DFT results

formula  symmetry  case  measured  method  remark  result
ZrO2  #29  (100) plane strained biaxially by +3%  ZrO2 (Pca21): a = 5.26, b = 5.068, c = 5.077 Å (diffraction, on the paper's own axes); unstrained ZrO2 (monoclinic, P21/c): density = 5.89 g/cm³ (298 K)  DFT-PBE  -  a-axis lattice constant 5.219 angstrom; lattice parameter b 5.255 angstrom; lattice constant c 5.284 angstrom; theoretical density 5.648 g cm⁻³; mean NN distance 2.110 angstrom; distance from oxygen to the closest atom in its first coordination shell 2.082 angstrom
Sn3SSe5  P3m1  -3% uniaxial strain along [0001]  -  PET-OMat-S+D3(BJ) (machine-learned potential)  -  volume 24.5 A^3/atom
ScGaCu2O4  #164  -  -  MACE-MPA-0 (machine-learned potential)  -  polycrystalline shear modulus in the Voigt-Reuss-Hill approximation 45.51 GPa; VRH-averaged elastic modulus E 122.3 GPa; elastic tensor component C11 184.9 GPa; elastic tensor component C12 76.51 GPa; elastic tensor component C13 89.38 GPa; elastic tensor component C33 347.1 GPa
MoTi2NbS8  #187  -  -  DFT-r2SCAN  -  calculated band-gap energy 0.00 eV
Heusler SnMnNi2  -  (111) plane strained biaxially by -0.75%  unstrained SnMnNi2 (Fm-3m): volume = 13.85 Å³/atom (diffraction)  DFT-PBEsol  -  volume 13.1 A^3/atom
FeCdTe2  #115  -  -  DFT-PBE  -  volume 31.5 A^3/atom
Ni2NBr  #156  -  -  MS2  -  calculated band-gap energy 0.00 eV
ScCl3  #148  (0001) plane strained biaxially by +3%  -  DFT (LDA)  -  hole effective mass mh* harmonically averaged over directions 0.988 m₀; E_strain 5.550 meV atom⁻¹; average in-plane normal stress (+ tensile, − compressive) 1.678 GPa
2H-SiC  -  -  SiC (α, P63mc): hole mass = 1 m_e (weighted average)  PBE+D3  -  hole effective mass mh* harmonically averaged over directions 0.726 m₀
Ta3SnCGe3  #8  -  -  SevenNet-0 (machine-learned potential)  doubtful: it relaxed to a cell whose proportions differ from the given one's by over 8%  bulk elastic modulus 85 GPa
Mg3Cd3SeTe5  P3m1  +1.2% biaxial strain in the (10-10) plane  -  PBE0@PBE  -  calculated band-gap energy 2.01 eV
LuGaO3  R3c  -  -  DFT (LDA)  -  volume 10.8 A^3/atom
ScGaInAs3  #156  -  -  DFT-PBE  -  formation energy from the elements -0.44 eV atom⁻¹
ordered AlP0.5As0.5  #156  (0001) plane strained biaxially by -0.75%  -  DFT-PBEsol  -  E_strain 1.392 meV atom⁻¹; average in-plane normal stress (+ tensile, − compressive) -1.320 GPa
GeBi2Ga2Te7  #156  at 1.5 gigapascals  -  r2SCAN+rVV10  doubtful: two programs disagree under rev-vdW-DF2  lattice constant c 23.34 angstrom
TaHfO4  #14  -  -  MACE-MPA-0 (machine-learned potential)  -  bulk elastic modulus 216 GPa
L12 InAg3  -  -  -  DFT-PBEsol  without LO-TO splitting  highest-frequency Γ mode without LO–TO splitting 158 cm-1
Cd6S5Se  #156  -  -  LAK  -  CBM effective mass 0.17 m₀
Pd2Pt3Fe  #47  -  -  EAM (force field)  -  polycrystalline shear modulus in the Voigt-Reuss-Hill approximation 63.85 GPa; VRH-averaged elastic modulus E 176.9 GPa
GaCuPCl  #24  (001) plane strained biaxially by -1.5%  -  DFT-PBE  -  CBM effective mass 0.17 m₀
In3GaN4  P1  Cm order with 42% unlike pairs  -  DFT-HSE06  -  calculated band-gap energy 1.02 eV
ordered In0.5Ga0.25Al0.25Sb  #115  -  -  PBE+D3  without LO-TO splitting  highest-frequency Γ mode without LO–TO splitting 307 cm-1
Ru2Pb3S7  #12  at 1 gigapascals  -  DFT-r2SCAN  -  calculated band-gap energy 0.00 eV
NiPr4Mg  #216  -  -  DFT-PBE  -  volume 29.5 A^3/atom
ordered Zr0.25Hf0.75O2  #25  -  -  SevenNet-0 (machine-learned potential)  -  formation energy from the elements -3.39 eV atom⁻¹
FeI2O6  #4  -  -  DFT-r2SCAN  -  net magnetization 0.00 Bohr magnetons per atom
ordered SnI1.5Br1.5  #6  -  -  PBE+D3(BJ)  -  mean distance d_avg of the 8 nearest atoms from the Sn site 3.058 angstrom
α-FeBiO3  -  at 7.5 gigapascals  FeBiO3 (R3c) at ambient pressure: highest zone-centre phonon = 598.84 cm⁻¹ (E mode, highest Raman-active mode)  DFT-PBEsol  without LO-TO splitting  highest-frequency Γ mode without LO–TO splitting 597 cm-1
SiZrO4  #65  at 3 gigapascals  SiZrO4 (I41/amd) at ambient pressure: volume = 10.94 Å³/atom (diffraction)  PET-OMat-S (machine-learned potential)  -  volume 10.4 A^3/atom
InAsAlN3  #4  -  -  PET-OMat-S+D3(BJ) (machine-learned potential)  -  volume 13.0 A^3/atom
ordered In0.25Ga0.75N  #6  +1% axial strain in the [010] direction  -  DFT-PBE  -  CBM effective mass 0.10 m₀
AlFeLa2O6  #123  -  -  DFT (LDA)  -  volume 10.6 A^3/atom